First-principles data

GdMnO3 (Pnma)
functional: PBE
remark: in its own antiferromagnetic order
magnetization M: 0.00 Bohr magnetons per atom

orthorhombic yttrium barium copper oxide
functional: r2SCAN+D3
remark: in its own antiferromagnetic order
magnetization M: 0.00 Bohr magnetons per atom

alpha-Fe2O3 (R-3c)
functional: RPBE
remark: in its own antiferromagnetic order
magnetization M: 0.00 Bohr magnetons per atom
measured: saturation moment per atom 0.002 μB (α (hematite), in a saturating field, along perpendicular to [111], weak ferromagnetic moment of canted antiferromagnet)

orthorhombic perovskite sodium manganese trifluoride
functional: rev-vdW-DF2
remark: in its own antiferromagnetic order
magnetization M: 0.00 Bohr magnetons per atom

CdI2-type manganese(II) iodide
functional: HSE06
remark: in its own antiferromagnetic order
magnetization M: 0.00 Bohr magnetons per atom

L12 AlZr3
functional: SCAN
magnetization M: 0.00 Bohr magnetons per atom

Th3P4-type Nd3Te4
functional: BLYP
remark: 4f moments left out
magnetization M: 0.00 Bohr magnetons per atom

cubic cobalt disulfide (Pa-3)
functional: B3LYP
magnetization M: 0.33 Bohr magnetons per atom
measured: saturation moment per atom 0.3033 μB (pyrite, single crystal, magnetometry)

perovskite KNiF3 (Pm-3m)
functional: rev-vdW-DF2
remark: in its own antiferromagnetic order
magnetization M: 0.00 Bohr magnetons per atom

1T-chromium ditelluride (P-3m1)
functional: PBE0
remark: in its own antiferromagnetic order
magnetization M: 0.00 Bohr magnetons per atom
measured: saturation moment per atom 0.7 μB (magnetisation)

α-yttrium
functional: PBE
magnetization M: 0.00 Bohr magnetons per atom

spessartine (Al2Mn3Si3O12)
functional: r2SCAN+U
remark: in its own antiferromagnetic order
magnetization M: 0.00 Bohr magnetons per atom